Calculations on a neutral Ge vacancy (site 7 of 8) in Ge2Sn (space group P3m1) (supercell of 36 atoms, under tin-rich conditions) with DFT-PBE yield a formation energy of 2.25 eV.
Calculations on Mg4CoNi (space group C222) with EAM (force field) (remark: doubtful: it relaxed to a cell whose proportions differ from the given one's by over 8%) yield a volume of 19.2 Å³ per atom.
Calculations on substitutional In on the Sn site (next to 4 S and 2 Te) in S3Sn2Te (space group Ima2) (1 of 8 replaced) with DFT (LDA) (remark: doubtful: it includes the strain energy of another functional's geometry) yield a substitution energy of -0.28 eV.
Calculations on a neutral Zn vacancy in BeO2Zn (space group I-42d) (simulation box of 32 atoms) with HSE06@PBE yield a theoretical widest gap near the Fermi level of 2.240 eV, a theoretical gap between filled and empty levels of 1.620 eV, a net spin moment of the cell of 2 μB and a largest spin moment on one atom of 0.276 μB.
Calculations on a neutral Si vacancy (site 4 of 4) in Si4TiZr (space group Amm2) (relative to the pure elements, supercell of 30 atoms) with DFT-PBEsol yield a formation energy of 1.77 eV.
With DFT-PBEsol, we obtain for a (11-20) film of Bi (about 9 Å thick, with Sn for the outermost Bi) a density of states within about 0.2 eV of the Fermi level of 0.539 states/eV per atom.
Calculations on tetragonal BCr with DFT (r2SCAN) yield a lattice constant a of 2.903 Å, a lattice constant c of 15.60 Å, a density of 6.346 g/cm³, a mean distance to the nearest neighbour of 1.959 Å and a shortest distance between two atoms of 1.772 Å. As measured, it has a = 2.94, c = 15.72 Å (MoB type (low-temperature modification)) and a density of 6200 kg/m³ (tetragonal).
Calculations on a neutral Cu interstitial in CuAu-ordered GaAlAs2 (space group P-4m2) (32-atom cell, from the pure elements) with DFT-PBE yield a formation energy of 1.80 eV.
With PBE+D3(BJ), we obtain for substitutional Al on the Si site in CrSiTe3 (space group R-3) (1 of 6 replaced) (remark: doubtful: the moment doesn't fit the electron count, so bands are partly filled on this k-mesh) a net spin moment of the cell of 18.11 μB and a largest spin moment on one atom of 2.841 μB.
Calculations on BrNbSe(001) surface (space group F-43m) (5.2-Å-thick slab) with DFT-PBE yield a work function of 4.67 eV.
Calculations on O5Ta2(010) surface (space group Cmmm) (13.0-Å-thick slab) with DFT-PBEsol yield a theoretical smallest direct gap of 2.012 eV. In the lab, bulk O5Ta2 (Amm2) shows a band gap of 4.0 eV (powder, diffuse reflectance).
With DFT-PBEsol, we obtain for NaCl-type HRb a highest zone-centre vibration of the computed cell of 579.7 cm⁻¹.
Calculations on Cl3I2Na5(100) surface (space group C2/m) (18.4-Å-thick slab) with PW91 yield an ionization potential of 6.55 eV.
Calculations on substitutional Zr on the Nb site in C2HfNb (space group R-3m) (1 of 7 replaced) with AM05 yield a density of states within about 0.4 eV of the Fermi level of 0.292 states/eV per atom.
Calculations on Te-I(10-11) surface (17.9-Å-thick slab) with PBE+D3(BJ) (remark: doubtful: it includes the strain energy of another functional's geometry) yield a surface energy of 0.78 J/m².
With AM05, we obtain for AsPTa2(11-20) surface (space group P-6m2) (6.6-Å-thick slab) (remark: doubtful) a density of states within about 0.2 eV of the Fermi level of 0.240 states/eV per atom.
With MACE-MPA-0+D3(BJ) (machine-learned potential), we obtain for a neutral W-on-Mo antisite in WMoS4 (space group Pm) (36-atom cell, from the pure elements) a formation energy of 0.07 eV.
Calculations on Al6AsP2Sb3 (space group Cm) with r2SCAN+rVV10 (remark: doubtful: it includes the strain energy of another functional's geometry) yield a formation energy of -0.38 eV per atom.
Calculations on a neutral native As interstitial in As2CuY (space group P4/nmm) (simulation box of 32 atoms) with DFT (r2SCAN) yield a density of states within about 0.4 eV of the Fermi level of 0.286 states/eV per atom.
Calculations on an isolated sheet of 3R-GaSe (layer count 4) with HSE06@PBE (remark: doubtful) yield an electron affinity of 3.77 eV. Measurements on GaSe (phase not stated) find an electron affinity of 3.35 eV.
Calculations on the (10-10) surface of wurtzite CdTe (space group P63mc) (7.9 Å film) with r2SCAN+D4 yield an electron affinity of 3.76 eV. In experiments on CdTe (zinc blende, F-43m), the electron affinity is 4.28 eV (300 K).
Calculations on Ga2AlN3 (space group Cmc21) with DFT-PBEsol yield a lattice constant a of 3.158 Å, a lattice constant b of 16.39 Å and a lattice constant c of 5.126 Å.
With DFT (r2SCAN), we obtain for a sheet of PtS2 (space group P-3m1) (4 layers) an electron affinity of 4.99 eV.
With DFT-PBE, we obtain for the (110) surface of AlN (space group F-43m) (6.2 Å film) a mean distance to the nearest neighbour of 1.832 Å, a distance between the film's outermost nuclei of 4.644 Å and a shortest distance between two atoms of 1.795 Å.